At the PET-OMat-S (machine-learned potential) level, SrTe3 [P4/mbm] (remark: doubtful: the cell's symmetry or starting geometry may have kept it from a lower structure) shows an atomic volume of 33.2 A^3/atom.
At the rigid-ion Morse (force field) level, Mg2GeO4 [Imma] (pressure: 8 GPa) shows an atomic volume of 10.1 A^3/atom. Measurements on Mg2GeO4 (Fd-3m) at ambient pressure find a volume of 10.01 Å³/atom (diffraction).
According to DFT-LDA, HfS2 [Fd-3m] has an atomic volume of 21.4 A^3/atom.
According to MS-B86bl, HfTiZnIn [P4mm] (biaxially strained by -1.2% in the (001) plane) has an atomic volume of 18.1 A^3/atom.
At the DFT (PBEsol) level, Ge3Se4O2 [P1] (biaxially strained by +2.4% in the (010) plane) shows an atomic volume of 23.2 A^3/atom.
At the DFT (r2SCAN) level, Mn3CoSn8 [P422] shows an atomic volume of 20.6 A^3/atom.
According to PET-OMat-S (machine-learned potential), double perovskite Ca3WO6 (biaxially strained by +1.2% in the (100) plane) has an atomic volume of 13.6 A^3/atom. Experimentally, unstrained Ca3WO6 (P21/c) has a volume of 12.91 Å³/atom (diffraction).
According to DFT (PBEsol), SrAg2S2 [I4/mmm] has an atomic volume of 20.5 A^3/atom.
According to r2SCAN-L, LaRhNiP2 [I-4m2] has an atomic volume of 16.3 A^3/atom.
According to r2SCAN+D3(BJ), VSeBr [P2_1/m] has an atomic volume of 23.0 A^3/atom.
According to optB88-vdW, KZnAuSe2 [Cmme] has an atomic volume of 26.6 A^3/atom.
At the SevenNet-l3i5 (machine-learned potential) level, NbTi3Si4 [Pm] shows an atomic volume of 15.1 A^3/atom.
At the DFT (PBEsol) level, ScZrNi2 [Fm-3m] shows an atomic volume of 15.6 A^3/atom.
According to HSE06+D3(BJ), VMo3S2Se6 [P3m1] has an atomic volume of 18.2 A^3/atom.
At the r2SCAN+rVV10 level, ZrPt2S2Te4 [P3m1] (biaxially strained by +2.25% in the (0001) plane) shows an atomic volume of 24.6 A^3/atom.
At the CHGNet 0.3.0 (machine-learned potential) level, CrSnO4 [P2_13] shows an atomic volume of 15.6 A^3/atom.
At the PET-OMAD-S (machine-learned potential) level, CdIn2TeSSe2 [P1] shows an atomic volume of 29.1 A^3/atom.
At the DFT (r2SCAN) level, Cs3At2IBr3Cl3 [Cm] shows an atomic volume of 39.5 A^3/atom.
According to PBE0-1/3+SOC, Pb3Sn2SeTe4 [I4mm] has an atomic volume of 32.9 A^3/atom.
According to r2SCAN+D3(BJ), Zr3HfCN3 [I4mm] has an atomic volume of 12.1 A^3/atom.
According to OFR2, MgScInAl [Pmmm] has an atomic volume of 19.8 A^3/atom.
According to DFT (r2SCAN), Ba2InPO6 [Fm-3m] (biaxially strained by +0.75% in the (001) plane) has an atomic volume of 12.5 A^3/atom.
At the DFT (PBEsol) level, HfSiS4 [I4_1/amd] shows an atomic volume of 20.5 A^3/atom.
According to MS-B86bl, Y3Ag [P4/mmm] has an atomic volume of 29.1 A^3/atom.
According to PET-OMAD-S (machine-learned potential), HfCu2Zn [Fm-3m] has an atomic volume of 14.1 A^3/atom.
According to r2SCAN+rVV10, Mg5TaO6 [C2/m] (remark: doubtful: a missing or small moment may come from starting with too little spin, or none) has an atomic volume of 9.8 A^3/atom.
At the r2SCAN+rVV10 level, Li2TaBiO6 [R3] (biaxially strained by +1.5% in the (0001) plane) shows an atomic volume of 11.1 A^3/atom.
According to MACE-MPA-0 (machine-learned potential), CaFeO2 [P4/mmm] has an atomic volume of 13.0 A^3/atom. When it is measured, the volume is 12.69 Å³/atom (diffraction).
According to DFT (r2SCAN), ZnCd3Zr4Bi4 [I4mm] has an atomic volume of 24.7 A^3/atom.
At the hybrid DFT (HSE06) level, NbW4Mo [P-1] shows an atomic volume of 16.0 A^3/atom.
At the PBEsol+D3 level, LaFBr2 [P6_3/mmc] shows an atomic volume of 25.4 A^3/atom.
According to PET-OMat-S (machine-learned potential), InGaAs2 [I-42d] has an atomic volume of 26.6 A^3/atom.